Simulation summary

Within DFT (PBE), CaPd2P2 (I4/mmm) is found to have a D(E) averaged from about 0.2 eV below to about 0.2 eV above EF of 0.359 states/eV per atom.

indium phosphide (+3% uniaxial deformation along [001], cell otherwise fixed) was studied in rev-vdW-DF2, where its E_strained − E_unstrained equals 6.284 meV per atom and its uniaxial normal stress (compression negative) equals 2.507 GPa.

Zn3CdSe4 (P-43m) was studied in Stillinger-Weber (force field), where its volume equals 24 Å³/atom.

Within PET-OMAD-S (machine-learned potential), Ni3OsAl4 (#229) is found to have a bulk elastic modulus of 178 GPa.

Within SevenNet-l3i5 (machine-learned potential), wurtzite ZnO (P63mc) (+3.6% biaxial strain in the (0001) plane, other dimensions held) is found to have an E_strained − E_unstrained of 28.16 meV per atom and a mean biaxial stress (tension positive) of 9.383 GPa.

Rb6TeSe2 (#71) was studied in DFT (PBEsol), where its volume equals 45 Å³/atom.

L12 ZrIr3 (#221) (under biaxial strain of +3% in the (001) plane, other dimensions fixed) was studied in revPBE, where its D(E) averaged from about 0.2 eV below to about 0.2 eV above EF equals 0.795 states/eV per atom, its Fermi velocity averaged over the Fermi surface equals 4.619 10⁵ m/s, its E_strained − E_unstrained equals 50.32 meV per atom and its mean biaxial stress (tension positive) equals 15.26 GPa.

Within DFT (PBE), aluminum antimonide is found to have a volume of 30 Å³/atom. When it is measured, the volume is 28.86 Å³/atom (diffraction).